DFT results

1. TaSn<sub>2</sub>S<sub>3</sub>Se<sub>3</sub> (P3m1, #156): HSE06+D3(BJ) computed E<sub>g</sub> 0.0 eV
2. Cd<sub>4</sub>AgAl<sub>3</sub> (P4/mmm, #123): DFT (r2SCAN) mass per unit volume 6.896 g/cm³, mean distance to the closest neighbouring atom 2.983 Å, unit-cell edge length a 2.983 Å, c 17.28 Å, mean bond length between the Cd site and its 12 nearest neighbours 3.007 Å
3. Na<sub>2</sub>FeGeS<sub>4</sub> (C2, #5), ↑↑↓ spin order: hybrid DFT (HSE06) net magnetization 0.2 μB/atom
4. WReS4, sheet: DFT (PBEsol) electronic density of states near the Fermi level (within about 0.2 eV) 0.483 states/eV per atom
5. Ag<sub>2</sub>InAsS<sub>4</sub> (Aem2, #39): mBEEF (remark: doubtful) electron effective mass m* 0.79 m_0
6. WCoNi<sub>2</sub>Al<sub>4</sub> (P4/mmm, #123): DFT (PBEsol) volume per atom 13 Å3/atom
7. Sc<sub>3</sub>SiS<sub>2</sub> (Immm, #71): DFT (PBEsol) electronic density of states near the Fermi level (within about 0.2 eV) 0.312 states/eV per atom
8. Pb<sub>5</sub>MgSeTe<sub>5</sub> (P3m1, #156): GFN1-xTB (tight binding) volume per atom 28 Å3/atom
9. Cu8Co (I4/mmm): DFT (PBEsol) formation energy 0.1 eV/atom
10. BaPd<sub>3</sub>Ge (I4mm, #107): PET-MAD-S 1.6 (machine-learned potential) single-crystal elastic constant C44 29.26 GPa, polycrystalline Poisson's ratio ν (Hill average) 0.379, isotropic aggregate V<sub>P</sub> 3.766 km/s, transverse sound velocity v<sub>t</sub> of the polycrystalline aggregate 1.660 km/s, θ<sub>D</sub>^el 203.4 K
11. MgNiSn<sub>2</sub>O<sub>6</sub> (R3, #146), without spin polarization: DFT (r2SCAN) volume per atom 11 Å3/atom
12. CGe<sub>14</sub>Si (P3m1, #156): DFT (r2SCAN) volume per atom 21 Å3/atom
13. Nb2Al (I4/mmm): PET-OMat-S (machine-learned potential) modulus of rigidity (Hill average) 59.95 GPa, VRH-averaged elastic modulus E 158.4 GPa, single-crystal elastic constant C11 209.9 GPa, single-crystal elastic constant C12 149.9 GPa, single-crystal elastic constant C13 98.53 GPa, single-crystal elastic constant C33 220.3 GPa
14. Al5As4Sb (I-4): DD-r²SCANH computed E<sub>g</sub> 2.1 eV
15. CuAg<sub>5</sub> (Cmmm, #65), +3% biaxial (001) strain at constant perpendicular cell length: EAM (force field) strain energy per atom 18.62 meV atom⁻¹, average in-plane normal stress (+ tensile, − compressive) 5.631 GPa
16. SrNiPtSn<sub>2</sub> (P4/nmm, #129): DFT (r2SCAN) mass per unit volume 8.693 g/cm³, mean distance to the closest neighbouring atom 2.787 Å, unit-cell edge length a 4.571 Å, c 10.59 Å, mean bond length between the Pt site and its 5 nearest neighbours 2.702 Å
17. LiS (P6<sub>3</sub>/mmc, #194), biaxial ε<sub>∥</sub> = +1.5%, (0001) plane: DFT (r2SCAN) hole eff. mass (directional harmonic avg.) 0.916 m_0, strain energy per atom 2.279 meV atom⁻¹, average in-plane normal stress (+ tensile, − compressive) 1.597 GPa
18. HgBiP (R3m): hybrid DFT (HSE06) (remark: doubtful: it relaxed to a cell whose proportions differ from the given one's by over 8%) single-crystal elastic constant C44 2.89 GPa, polycrystalline Poisson's ratio ν (Hill average) 0.282, isotropic aggregate V<sub>P</sub> 1.800 km/s, transverse sound velocity v<sub>t</sub> of the polycrystalline aggregate 0.992 km/s, θ<sub>D</sub>^el 103.9 K
19. PbMn2STe2 (Imm2): PET-OMat-S (machine-learned potential) (remark: not the ground state; without LO-TO splitting) top zone-centre optical mode 247 cm^-1
20. Ta<sub>4</sub>Mo<sub>3</sub>Ir (Pmmm, #47), biaxial ε<sub>∥</sub> = +1.6%, (001) plane: PET-MAD-S 1.6 (machine-learned potential) strain energy per atom 8.415 meV atom⁻¹, average in-plane normal stress (+ tensile, − compressive) 4.941 GPa
21. KRhSe<sub>2</sub> (R-3m, #166), uniaxial strain ε = -2% along [0001]: DFT (r2SCAN) volume per atom 23 Å3/atom
22. AuCu (Pm-3m): sX-LDA electronic density of states near the Fermi level (within about 0.2 eV) 0.219 states/eV per atom, average Fermi velocity 15.56 10⁵ m/s
23. CuPdAu<sub>7</sub> (P-31m, #162): TM (remark: doubtful: it includes the strain energy of another functional's geometry) formation energy 0.0 eV/atom
24. C<sub>16</sub>H<sub>8</sub>N<sub>2</sub> (P-1, #2), P = 1 GPa: DFT-LDA electron effective mass m* 1.99 m_0
25. Ru<sub>6</sub>Pt<sub>6</sub>CuNi<sub>3</sub> (Fmm2, #42): SevenNet-l3i5 (machine-learned potential) softest optical mode frequency at q = 0 (negative if unstable) 70.22 cm^-1
26. GeH<sub>3</sub>BrClF (Pnma, #62): r²SCAN+rVV10 formation energy -0.5 eV/atom
27. 8H-ZnS (P6<sub>3</sub>mc, #186), biaxial ε<sub>∥</sub> = -2.4%, (11-20) plane: hybrid DFT (HSE06) volume per atom 19 Å3/atom [measured: unstrained ZnS (8-layer polytype, P63mc): volume 19.71 Å³/atom (diffraction)]
28. AgAl (P213): DFT (PBEsol) electronic density of states near the Fermi level (within about 0.2 eV) 0.214 states/eV per atom
29. gamma′-TiCo<sub>3</sub>, uniaxial strain ε = +1.6% along [111]: CHGNet 0.3.0 (machine-learned potential) strain energy per atom 1.311 meV atom⁻¹, stress along the uniaxial loading direction (positive for tension) 2.359 GPa
30. ordered Ba<sub>0.5</sub>Ca<sub>0.5</sub>Ta<sub>0.5</sub>Nb<sub>0.5</sub>O<sub>3</sub> (F-43m, #216), uniaxial strain ε = +1% along [001]: hybrid DFT (HSE06) computed E<sub>g</sub> 0.0 eV
31. Ba3SnO4 (Amm2): SCAN threshold energy for strong absorption (10 per micrometer) 2.995 eV, R at 589 nm 16.48 %, 589 nm refractive index 2.367, imaginary part of the refractive index at 589 nm 0.000, 193 nm refractive index 2.059, imaginary part of the refractive index at 193 nm 0.911
32. TiAg3 (Fm-3m): DFT (PBEsol) formation energy 0.1 eV/atom